crystal  space group  case  method  result  observed
HfZrO4  Pc  +0.5% biaxial strain in the (010) plane  SevenNet-l3i5 (machine-learned potential)  atomic volume 12.0 A^3/atom  -
hexagonal AgCuAl₂  P6̄m2  +3% (101̄0) biaxial strain, out-of-plane dimension fixed  r²SCAN+rVV10  electronic DOS in a window of about ±0.2 eV centered on the Fermi energy 0.239 states/eV per atom; energy difference ΔE with respect to the unstrained lattice 21.45 meV per atom; mean in-plane normal stress in the tension-positive convention 7.138 GPa  -
monoclinic Hf₂TiS₃Se₃  Cm  (001) biaxial strain, ε = +0.75%  rev-vdW-DF2  atomic volume 22.7 A^3/atom  -
trigonal RhAl₂Ni  P3m1  -  PET-OMat-S (machine-learned potential)  E_form -0.27 eV per atom  -
trigonal ordered In₀.₅Ga₀.₅P₀.₅As₀.₅  P3m1  -  PBE  cell parameter a 4.124 Å; lattice constant c 20.49 Å; ρ_calc 4.794 g/cm³; mean nearest-neighbour distance 2.497 Å  -
V₂GeO₂  -  freestanding sheet  WC  total magnetic moment per atom 0.39 μ_B/atom  -
trigonal ordered GaTe₀.₅Se₀.₂₅S₀.₂₅  P3m1  -  r²SCAN+D3(BJ)  m_e* 0.13 m₀  -
orthorhombic Na₂HOI  Pnma  -  PBEsol  Debye temperature from elastic constants 162.1 K  -
rhombohedral Nb₄AlCN₄  R3m  under an applied pressure of 7.5 GPa  r2SCAN  atomic volume 10.2 A^3/atom  -
CoHgAsBr  P3m1  -  SevenNet-l3i5 (machine-learned potential)  atomic volume 23.7 A^3/atom  -
hexagonal ZnSe  -  (0001) biaxial strain, ε = +0.75%  MS2  atomic volume 22.8 A^3/atom  unstrained ZnSe (P63mc): volume 22.39 Å³/atom (diffraction)
trigonal GaYBN₃  P3m1  -  PBEsol  m_e* 0.23 m₀  -